Simulation summary

## LaFe2Si2 (space group I4/mmm), (100) surface, 8.1 Å film
LDA results
remark: doubtful
density of states within about 0.2 eV of the Fermi energy: 1.401 states/eV per atom

## In4AsPN2 (space group #111)
PET-MAD-S 1.6 (machine-learned potential) results
incompressibility: 88 GPa

## Bi2Te2Se, freestanding sheet
revPBE results
ionisation energy: 5.4 eV

## Ga5Al3N3Sb4As (space group P3m1)
PBE+D2 results
remark: doubtful: it includes the strain energy of another functional's geometry
E_form: 0.0 eV/atom

## α-quartz SiO2 (0001), 7.3 Å film
LDA results
remark: doubtful: it includes the strain energy of another functional's geometry
surface energy σ: 2.5 J/m²
experimental value: SiO2 (quartz, P3121): mean surface energy = 0.78 J/m² (powder)

## Cd2TeS (space group #115)
HSE06@PBE results
computed electronic band gap: 1.2 eV

## Ti2CSi (space group Pmn21), (100) surface, 6.0 Å film
PBEsol results
density of states within about 0.2 eV of the Fermi energy: 0.411 states/eV per atom

## HfNbO4 (space group P-4m2), neutral Li interstitial, 24-atom cell, from the pure elements
LDA results
remark: doubtful: it includes the strain energy of another functional's geometry
formation energy E_f: 0.3 eV

## Sn2Si2S4TeSe3, freestanding sheet
vdW-DF-C09 results
remark: doubtful
WF: 5.2 eV

## VOCl (space group #59)
rev-vdW-DF2 results
density of states within about 0.4 eV of the Fermi energy: 0.740 states/eV per atom
spin polarisation near the Fermi level: 99.81 %
maximum local spin moment: 1.869 μ_B
experimental value: ordered moment = 1.48 μB (orthorhombic, for V, 4 K)

## B3N2As (100) (space group #12), 5.4 Å film
PBE results
density of states within about 0.2 eV of the Fermi energy: 0.081 states/eV per atom

## SrCu2Ga (11-20) (space group #166), 8.5 Å film
PBEsol results
mean distance to the closest neighbouring atom: 2.577 Å
extent of the slab's atomic coordinates along the surface normal: 6.606 Å
shortest interatomic distance d_min: 2.413 Å

## zinc blende InP (space group #216), tin substituting for indium, 1 in 16
r2SCAN results
remark: doubtful
substitutional energy: 1.6 eV

## SnGe2O6 (space group #5)
rigid-ion Morse (force field) results
V/N: 18 Å3/atom

## WMoSe4 (space group #59), freestanding sheet, 1 layer
HSE06@PBE results
electron affinity χ: 3.3 eV

## In3GaSe3S (space group #156), germanium substituting for indium (site 2 of 3), 1 in 12
PBE+D3(BJ) results
substitutional energy: 1.2 eV

## Ga3PAsSb (space group P3m1), (11-20) surface, 8.0 Å film
PBE results
ionisation energy: 4.8 eV

## YSeH (space group #187), zirconium substituting for yttrium, under +0.5% of biaxial strain in the (0001) plane (on the ordered crystal's own axes), 1 in 8
PBE results
remark: doubtful
substitutional energy: 2.2 eV

## WC-type NbN (11-20), 8.8 Å film
LDA results
WF: 4.3 eV
experimental value: NbN (phase not stated): work function = 3.92 eV

## Al2AsN (010) (space group #8), 5.4 Å film
r2SCAN results
surface energy σ: 0.7 J/m²

## WS2 (space group #194), freestanding sheet, 1 layer
PBE+D3(BJ) results
ionisation energy: 5.7 eV
experimental value: WS2 (R3m): ionisation energy = 5.74 eV (film, 1 layer)

## CoAgAl2 (space group #123)
PBEsol results
remark: without LO-TO splitting
highest optical phonon frequency at Γ: 356 cm⁻¹

## CsKGe2I6 (space group #160)
rSCAN results
remark: doubtful: it includes the strain energy of another functional's geometry
E_form: -1.0 eV/atom

## Ti2Ga (space group P63/mmc), (10-10) surface, 11.6 Å film
vdW-DF-C09 results
remark: doubtful: it includes the strain energy of another functional's geometry
surface energy σ: 2.6 J/m²

## NaAlGe (space group #129)
PBE results
density of states within about 0.4 eV of the Fermi energy: 0.161 states/eV per atom

## LiMgF3 (space group #63)
PBEsol results
⟨ε_∞⟩: 2.058
n_avg (long-wavelength limit, mean over directions): 1.435

## TaNbN2 (100) (space group #44), 7.3 Å film
rev-vdW-DF2 results
density of states within about 0.2 eV of the Fermi energy: 0.511 states/eV per atom

## GaAl2P3 (space group Imm2)
MACE-MPA-0+D3(BJ) (machine-learned potential) results
V/N: 20 Å3/atom

## TiMn2B6 (space group R-3m), neutral Mn vacancy, 36-atom cell
PBE results
density of states within about 0.4 eV of the Fermi energy: 0.366 states/eV per atom
spin polarisation near the Fermi level: 4.64 %
net spin magnetization integrated over the cell: 12.61 μ_B
maximum local spin moment: 2.139 μ_B

## HfTiSi2 (space group #11), niobium substituting for hafnium, 1 in 8
PBE results
density of states within about 0.4 eV of the Fermi energy: 0.377 states/eV per atom

## TiWAsP (010) (space group #44), 6.6 Å film
PBEsol results
remark: doubtful: the gap is so narrow that the bands may be crossed or inverted
computed electronic band gap: 0.0 eV

## B2 CoFe
r2SCAN results
density of states within about 0.4 eV of the Fermi energy: 0.379 states/eV per atom
spin polarisation near the Fermi level: -28.36 %
maximum local spin moment: 3.037 μ_B
experimental value: ordered moment = 2.9 μB (for Fe, ordered alloy, neutron diffraction and magnetometer)